Simulation summary

BAlN2 in P-4m2 | GW (G₀W₀@PBE) | calculated band gap 4.48 eV
Cd₈CsNaP₆ in Pmmm, no. 47 | MACE-MPA-0 (machine-learned potential) (remark: without LO-TO splitting) | highest zone-center phonon frequency 256 cm⁻¹
LaGe2TaO8 in I-4m2 | MACE-MPA-0 (machine-learned potential) | elastic constant C44 56.14 GPa
HgPd₂Ti in Fm-3m, no. 225, in the TiPd₂Zn lattice | optB88-vdW | density of states within about 0.2 eV of the Fermi level 0.770 states/eV per atom | mean Fermi velocity 3.683 10⁵ m/s
AsGa₂Sb in P-4m2, no. 115, at 3 gigapascals | PET-OMAD-S (machine-learned potential) | volume 19.8 Å³ per atom
C₃GeSi₂ in P6₃mc, no. 186, ε_biax = -2.4% in the (11-20) plane, all other strains zero | MACE-MPA-0 (machine-learned potential) | energy relative to the unstrained cell 20.74 meV/atom | mean in-plane stress, positive in tension -13.07 GPa
CHf₂MoN₂ in P3m1, no. 156, ε_biax = -0.5% in the (0001) plane | PBE+rVV10L | density of states within about 0.2 eV of the Fermi level 0.346 states/eV per atom | energy relative to the unstrained cell 0.819 meV/atom | mean in-plane stress, positive in tension -2.248 GPa
rock-salt tantalum carbide in Fm-3m, no. 225, +3% strain along the [001] axis, no transverse cell relaxation | revPBE (remark: doubtful) | energy relative to the unstrained cell 21.28 meV/atom
GeNbNi₂ in Pmmn, no. 59 | MACE-MPA-0 (machine-learned potential) | lowest optical phonon at the zone centre (negative if imaginary) 71.19 cm⁻¹
HgSSeZn in R3m, no. 160, +2% [11-20] uniaxial strain | GGA-PBEsol | energy relative to the unstrained cell 1.619 meV/atom | uniaxial stress, positive in tension 1.132 GPa
HfS₂Se₆Zr₃ in Pm, no. 6 | SevenNet-0+D3(BJ) (machine-learned potential) | shear modulus (Hill average) 18.94 GPa | Young's modulus (Hill average) 47.80 GPa
Sn3Si4Ge7 in R3m, +0.5% biaxial strain in the (0001) plane | GGA-PBE | lattice constant a 4.165 Å | lattice constant c 71.06 Å | density 4.558 g/cm³ | mean distance to the nearest neighbour 2.480 Å | shortest distance from Ge to its first shell of neighbours 2.413 Å | longest distance from Ge to its first shell of neighbours 2.685 Å
N₂NbTi in P-6m2, no. 187, +1% [0001] uniaxial strain | GGA-PBEsol | lattice constant a 2.931 Å | lattice constant c 5.349 Å | density 7.045 g/cm³ | mean distance to the nearest neighbour 2.149 Å | shortest distance from Nb to its first shell of neighbours 2.172 Å | longest distance from Nb to its first shell of neighbours 2.172 Å
SSeSn, nanosheet | rev-vdW-DF2 (remark: doubtful) | electron affinity 5.91 eV
CdS₄TeZn₄ in R3m, no. 160 | GGA-PBE | lattice constant a 4.019 Å | lattice constant c 49.56 Å | density 4.525 g/cm³ | mean distance to the nearest neighbour 2.407 Å | shortest distance from Zn to its first shell of neighbours 2.342 Å | longest distance from Zn to its first shell of neighbours 2.658 Å
corundum-type gallium oxide, +1% [0001] uniaxial strain | GGA-PBEsol | mean electron effective mass 0.23 electron masses [measured: Ga2O3 (alpha (corundum, rhombohedral), R-3c): electron mass = 0.316 m_e (film, along c, infrared ellipsometry)]
AlGaInP₃ in Imm2, no. 44 | LDA | hole mass (harmonic mean over directions) 0.231 m_e
MgSSeZn in P3m1, no. 156, at 6 gigapascals | GGA-PBEsol | volume 20.7 Å³ per atom
spinel CdIn2O4 in Fd-3m, +0.8% biaxial strain in the (001) plane | GGA-PBE | volume 14.6 Å³ per atom [measured: unstrained CdIn2O4 (Fd-3m): volume = 13.75 Å³/atom (diffraction)]
Ni₄O₈SiTi in F-43m, no. 216 | GGA-PBEsol | net magnetic moment 0.57 μB per atom
tetrataenite (FeNi), +2% [001] uniaxial strain | EAM (force field) | volume 11.4 Å³ per atom [measured: unstrained FeNi (P4/mmm): volume = 11.49 Å³/atom (diffraction)]
HfSiO4 in F-43m, -3.6% uniaxial strain along [111] | GGA-PBEsol | volume 22.7 Å³ per atom [measured: unstrained HfSiO4 (I41/amd): volume = 10.73 Å³/atom (diffraction)]
Mo₄S₃Se₅ in Pm, no. 6, +0.5% [100] uniaxial strain | PBE+D3(BJ) | longest distance from S to its first shell of neighbours 2.407 Å | mean transverse strain -0.093 %
Na6LiAgS4 in C2/m, -1% biaxial strain in the (010) plane | GGA-PBEsol | longest distance from Na to its first shell of neighbours 3.525 Å | strain normal to the (010) plane 0.972 %
Al₅GaP₆ in Cm, no. 8 | GGA-PBEsol | volume 20.4 Å³ per atom
SSb in P6₃/mmc, no. 194 | SCAN | formation energy 0.10 eV per atom
HfWN2 in P-6m2, +2.25% shear strain between [0001] and [11-20] | GGA-PBEsol | density of states within about 0.2 eV of the Fermi level 0.164 states/eV per atom | mean Fermi velocity 2.615 10⁵ m/s
Rh₂Th in Fd-3m, no. 227 | GGA-PBEsol | volume 17.9 Å³ per atom [measured: Rh2Th (P63/mmc): volume = 18.09 Å³/atom (diffraction)]
Mo₃W in P2/m, no. 10, +2.4% [001] uniaxial strain | GGA-PBEsol | volume 15.6 Å³ per atom
CuNi in Cmmm, no. 65 | GGA-PBE | formation energy 0.06 eV per atom
CoInMnNb in F-43m, no. 216, in the NbMnCoAl lattice | r²SCAN | density of states at the Fermi level 0.048 states/eV per atom
SnPt2S6 in P-31m, +1% biaxial strain in the (0001) plane | GW (G₀W₀@PBE) | calculated smallest direct gap 1.561 eV